formula  symmetry  case  theory  remark  result  experiment
monoclinic ordered MoS1.5Se0.5  Pm  neutral selenium monovacancy (VSe), periodic cell with 36 atoms  r²SCAN+D3(BJ)  -  theoretical widest gap near the Fermi level 0.508 eV; theoretical gap between filled and empty levels 0.508 eV  MoS1.5Se0.5 (alloy, P63/mmc): optical gap 1.79 eV (1 layer, photoluminescence)
nevskite (BiSe)  P-3m1  -  PBE0  -  theoretical widest gap near the Fermi level 0.787 eV; theoretical gap between filled and empty levels 0.787 eV  -
trigonal Al5GaN6  P31m  -  DFT-HSE06  -  theoretical widest gap near the Fermi level 5.137 eV; theoretical gap between filled and empty levels 5.137 eV  -
ScTeCl  -  silicon dopant on a scandium site (SiSc) in a sheet, with 25% silicon and +1% equibiaxial strain in the sheet plane  DFT-HSE06  doubtful: the run may have ended in a false, metastable or unconverged electronic or spin state  theoretical widest gap near the Fermi level 0.287 eV; theoretical gap between filled and empty levels 0.000 eV; net spin moment of the cell 0.500 μB; largest spin moment on one atom 0.131 μB  -
SiGe5N8  I-4  neutral Si-on-Ge antisite (site 2 of 2), 28-atom cell  DFT-HSE06  -  theoretical widest gap near the Fermi level 3.653 eV; theoretical gap between filled and empty levels 3.653 eV  -
tetragonal YScInN3  I4mm  -  DFT-r2SCAN  -  theoretical widest gap near the Fermi level 1.054 eV; theoretical gap between filled and empty levels 1.054 eV  -
triclinic MgCd2ZnTe4  P1  neutral cadmium antisite on the zinc site (CdZn), periodic cell with 32 atoms  PBE0@PBE  -  theoretical widest gap near the Fermi level 2.488 eV; theoretical gap between filled and empty levels 2.488 eV  -
Pb3ZrTi2O9  Pmm2  N substituting for O (site 3 of 6), 1 in 18  DFT-HSE06  doubtful  theoretical widest gap near the Fermi level 1.277 eV; net spin moment of the cell 1 μB; largest spin moment on one atom 0.510 μB  -